Computed values

We ran PBEsol on a neutral Ru monovacancy (V_Ru) in RuCuAl4 (R-3m, no. 166) (supercell of 24 atoms) and found that its density of states within about 0.4 eV of the Fermi energy is 0.392 states/eV per atom.
When a neutral N monovacancy (V_N) in inverse perovskite Sc3AlN (supercell of 40 atoms) is calculated with PBEsol, the density of states within about 0.4 eV of the Fermi energy is 0.529 states/eV per atom.
When Hf2Ta2NbCN4 (Cm) is calculated with PBEsol (remark: doubtful: the cell and its end members may not have kept one structure), the ΔH_mix relative to Hf2Nb3CN4 (Cm) and Hf2Ta3CN4 (Cm) is -7.081 meV atom⁻¹.
We ran r2SCAN on a neutral H interstitial in Sr3Mg3N4 (P2/m) (30-atom cell) and found that its density of states within about 0.4 eV of the Fermi energy is 0.086 states/eV per atom.
When a neutral B interstitial in ZrTi3N4 (Cmmm) (32-atom cell, from the pure elements) is calculated with PBE, the defect formation energy is 4.11 eV.
When ordered Ta0.5Nb0.5N (P-6m2, no. 187) is calculated with PBEsol, the lowest optical phonon frequency at Γ (imaginary shown as negative) is 149.8 cm⁻¹.
We ran PBEsol on In2Ga2As3Sb (Cm, no. 8) and found that its mean atomic volume is 26.8 Å³ per atom.
We ran LDA on TiAg (P4/nmm, no. 129) and found that its density of states within about 0.2 eV of the Fermi energy is 0.480 states/eV per atom.
When the MoSi2-type Au2Al (001) surface (17.4 Å thick film) is calculated with PW91, the workfunction is 4.60 eV.
We ran MACE-MPA-0 (machine-learned potential) on the Ga3PAs2 (100) surface (I-4m2, no. 119) (7.9 Å thick film) and found that its surface formation energy is 0.59 J m⁻².
We ran PET-OMat-S (machine-learned potential) on Li2SrPbN2 (Fmmm, no. 69) (remark: doubtful: the cell and its end members may not have kept one structure) and found that its ΔH_mix relative to LiSrN (P42/mmc) and LiPbN (P42/mmc) is -23.75 meV atom⁻¹.
We ran PBE on the (010) surface of Cu2InAlO4 (C2/m) (4.6 Å film) and found that its E_vac − E_CBM is 4.25 eV.
We ran PBEsol on Sb substituting for Te (Sb_Te) (site 2 of 2) in ordered MgS0.75Te0.25 (Pm, no. 6) (1/4 substitution) (remark: doubtful) and found that its total magnetization of the cell is 0.333 μ_B and its largest on-site spin moment is 0.056 μ_B.
When Ga7P4Sb3 (R3, no. 146) is calculated with PBE, the formation energy is -0.27 eV/atom.
As measured, SiO2 (amorphous) has an ionisation energy of 9.4 eV. When the (110) surface of orthorhombic tridymite (SiO2) (C2221) (13.2 Å film) is calculated with PBE, the valence band maximum below the vacuum level is 6.53 eV.
When CdHg5S5Se (P3m1, no. 156) is calculated with PBEsol, the B0 is 58 GPa.
When the L10 NiFe (110) surface (8.7 Å thick film) is calculated with PBE (remark: doubtful: it includes the strain energy of another functional's geometry), the surface formation energy is 2.61 J m⁻².
We ran PBE on the t-HfO2 (100) surface (5.4 Å thick film) and found that its valence band maximum below the vacuum level is 4.81 eV.
Measurements on W0.5Mo0.5Se2 (monolayer, P63/mmc) find an optical gap of 1.63 eV (monolayer, 12 K, photoluminescence). We ran HSEsol on a neutral Se monovacancy (V_Se) (next to 2 Mo and 1 W) in ordered W0.5Mo0.5Se2 (Pmma, no. 51) (supercell of 24 atoms) and found that its theoretical width of the largest electronic gap close to EF is 0.781 eV and its theoretical occupied-unoccupied gap is 0.781 eV.
When the ordered Mg0.5Zn0.5Se (11-20) surface (P3m1, no. 156) (6.1 Å thick film) is calculated with PBE+D4 (remark: doubtful: it includes the strain energy of another functional's geometry), the surface formation energy is 0.53 J m⁻².
When a sheet of SnSSe (P21/m) (2 layers) is calculated with PBEsol+D3(BJ), the E_vac − E_CBM is 5.20 eV.
When neutral Se on the S site (Se_S) (next to 3 V) in WVS2Se2 (P3m1, no. 156) (supercell of 24 atoms) is calculated with r2SCAN+rVV10, the density of states within about 0.4 eV of the Fermi energy is 0.154 states/eV per atom, the spin polarization around the Fermi energy is -32.07 %, the total magnetization of the cell is 3.789 μ_B and the largest on-site spin moment is 0.906 μ_B.
When Ag substituting for Ru in TiNbRu2 (Fm-3m) (1 in 16) is calculated with PBE (remark: doubtful), the density of states within about 0.4 eV of the Fermi energy is 0.831 states/eV per atom.
When Se substituting for P (Se_P) in B2NP (R3m, no. 160) (1/7 substitution) is calculated with PBE, the theoretical width of the largest electronic gap close to EF is 0.228 eV and the theoretical occupied-unoccupied gap is 0.000 eV.